DFT results

We ran HSE06 on Fe₃V (Pm-3n) (remark: doubtful) and found that its electronic density of states near the Fermi level (within about 0.2 eV) is 0.449 states/eV per atom, its near-EF spin polarization is -9.56 % and its maximum spin magnetic moment on a single atom is 2.815 μ_B.

When LuAlSi2 (P-3m1) is calculated with r²SCAN, the electronic density of states near the Fermi level (within about 0.2 eV) is 0.244 states/eV per atom, the modulus of rigidity (Hill average) is 41.99 GPa, the E_VRH is 108.7 GPa, the elastic constant C11 is 153.6 GPa, the elastic constant C12 is 83.31 GPa and the elastic constant C13 is 51.65 GPa.

We ran LDA on CoIr₂PtSi₄ (Pm) and found that its electronic density of states near the Fermi level (within about 0.2 eV) is 0.262 states/eV per atom.

We ran MS2 on Ir₂LiSc₄ (R-3m) and found that its electronic density of states near the Fermi level (within about 0.2 eV) is 0.863 states/eV per atom.

When MoPd₄ (I4/m) is calculated with PBEsol, the electronic density of states near the Fermi level (within about 0.2 eV) is 0.816 states/eV per atom.

We ran r²SCAN on Ti2Cu3Ni (Cmmm) (on the lattice of Ti2Cu3Al) and found that its electronic density of states near the Fermi level (within about 0.2 eV) is 0.745 states/eV per atom, its near-EF spin polarization is 13.17 % and its maximum spin magnetic moment on a single atom is 0.792 μ_B.

When Ti2WPt3 (P3m1) (at 3 GPa) is calculated with r²SCAN-L (remark: doubtful: the average over energy may be far from the value at the Fermi level itself, and can even change the other way), the electronic density of states near the Fermi level (within about 0.2 eV) is 0.846 states/eV per atom.

We ran PBEsol on CuTi₃ (Pm-3m) (+1% biaxial (110) strain at constant perpendicular cell length) and found that its electronic density of states near the Fermi level (within about 0.2 eV) is 1.705 states/eV per atom, its mean Fermi velocity ⟨vF⟩ is 1.603 10⁵ m/s and its strain-induced change in total energy is 2.127 meV/atom.

When SrAu4Sb2 (R-3m) is calculated with HSE06, the electronic density of states near the Fermi level (within about 0.2 eV) is 0.168 states/eV per atom.

We ran vdW-DF-C09 on RhSc₅Zn₄ (P4/mmm) and found that its electronic density of states near the Fermi level (within about 0.2 eV) is 0.840 states/eV per atom.

We ran rMS-RPBEl on NZn (F-43m) (at the lattice parameters of CoN) and found that its electronic density of states near the Fermi level (within about 0.2 eV) is 0.598 states/eV per atom and its mean Fermi velocity ⟨vF⟩ is 5.557 10⁵ m/s.

When AlFePt (P6₃/mmc) is calculated with AM05+SOC, the electronic density of states near the Fermi level (within about 0.2 eV) is 0.939 states/eV per atom, the maximum spin magnetic moment on a single atom is 2.660 μ_B and the largest magnitude of the atomic orbital moment μL is 0.072 μ_B.

We ran rVV10 on CrMo₇ (P4/mmm) and found that its electronic density of states near the Fermi level (within about 0.2 eV) is 0.632 states/eV per atom.

When ScPtCuAl (F-43m) is calculated with WC, the electronic density of states near the Fermi level (within about 0.2 eV) is 0.484 states/eV per atom and the mean Fermi velocity ⟨vF⟩ is 5.530 10⁵ m/s.

We ran N12 on Fe₆Mn (C2/m) (+3% axial strain in the [010] direction) (remark: not the ground state; doubtful) and found that its electronic density of states near the Fermi level (within about 0.2 eV) is 1.573 states/eV per atom, its near-EF spin polarization is -0.44 % and its maximum spin magnetic moment on a single atom is 1.228 μ_B.

Experiment gives unstrained FeB (Pnma) an ordered moment of 1.1 μB (for Fe, 4 K, magnetisation). We ran TPSS on iron monoboride (Cmcm) (+1% axial strain in the [010] direction) and found that its electronic density of states near the Fermi level (within about 0.2 eV) is 0.696 states/eV per atom, its mean Fermi velocity ⟨vF⟩ is 3.064 10⁵ m/s, its near-EF spin polarization is -44.03 % and its maximum spin magnetic moment on a single atom is 1.529 μ_B.

When Ni₇Sn (P-6m2) is calculated with r²SCAN+rVV10, the electronic density of states near the Fermi level (within about 0.2 eV) is 1.222 states/eV per atom, the near-EF spin polarization is -69.90 % and the maximum spin magnetic moment on a single atom is 0.796 μ_B.

When AsCdI (P2₁/m) (ε_biax = -3% in the (001) plane) is calculated with HSE06+D3(BJ), the electronic density of states near the Fermi level (within about 0.2 eV) is 0.115 states/eV per atom.

We ran PBEsol on Ag₂La₄MgZn (R-3m) (+0.5% axial strain in the [0001] direction) and found that its electronic density of states near the Fermi level (within about 0.2 eV) is 1.125 states/eV per atom, its strain-induced change in total energy is 0.146 meV/atom and its stress along the uniaxial loading direction (positive for tension) is 0.355 GPa.

When Ag₂Au₄Cd₃ (C2/m) is calculated with vdW-DF-cx (remark: doubtful), the electronic density of states near the Fermi level (within about 0.2 eV) is 0.269 states/eV per atom.

When Sc₄SnTe₄ (C2/m) is calculated with r²SCAN, the electronic density of states near the Fermi level (within about 0.2 eV) is 0.125 states/eV per atom.

When Mo₃Nb₄Ru (Pmmm) (ε_biax = +2% in the (001) plane) is calculated with WC, the electronic density of states near the Fermi level (within about 0.2 eV) is 0.611 states/eV per atom.

When Ir₅Ni (Cmmm) is calculated with LDA, the electronic density of states near the Fermi level (within about 0.2 eV) is 1.294 states/eV per atom.

When AsSSc₂ (R-3m) is calculated with MGGAC, the electronic density of states near the Fermi level (within about 0.2 eV) is 0.360 states/eV per atom and the mean Fermi velocity ⟨vF⟩ is 6.496 10⁵ m/s.

When Bi₂Li₃Sc (P-3m1) is calculated with r²SCAN, the electronic density of states near the Fermi level (within about 0.2 eV) is 0.125 states/eV per atom.

When CuPt₅ (P4/mmm) is calculated with EV93, the electronic density of states near the Fermi level (within about 0.2 eV) is 1.556 states/eV per atom.

We ran PBEsol on SrIrPdO6 (P312) and found that its electronic density of states near the Fermi level (within about 0.2 eV) is 0.312 states/eV per atom, its near-EF spin polarization is 4.08 % and its maximum spin magnetic moment on a single atom is 1.267 μ_B.

When Mn₃NbTi₂ (P4/mmm) is calculated with MS-B86bl (remark: doubtful: the k-mesh, or the interpolation on it, may be too coarse), the electronic density of states near the Fermi level (within about 0.2 eV) is 0.964 states/eV per atom.

We ran MS2 on Pb₂Pd₂Sr (P4/nmm) (at the lattice parameters of SrPd₂Sn₂) and found that its electronic density of states near the Fermi level (within about 0.2 eV) is 0.509 states/eV per atom.

When Au₃Ga₆Pd (P3m1) is calculated with BLYP, the electronic density of states near the Fermi level (within about 0.2 eV) is 0.326 states/eV per atom.

We ran HSE06 on AgCa₄Pd₃Zn₂ (C2) and found that its electronic density of states near the Fermi level (within about 0.2 eV) is 0.377 states/eV per atom.

When Mg₃Pt₃Zn₂ (Immm) (ε_biax = +0.5% in the (001) plane) is calculated with TASK, the electronic density of states near the Fermi level (within about 0.2 eV) is 0.223 states/eV per atom.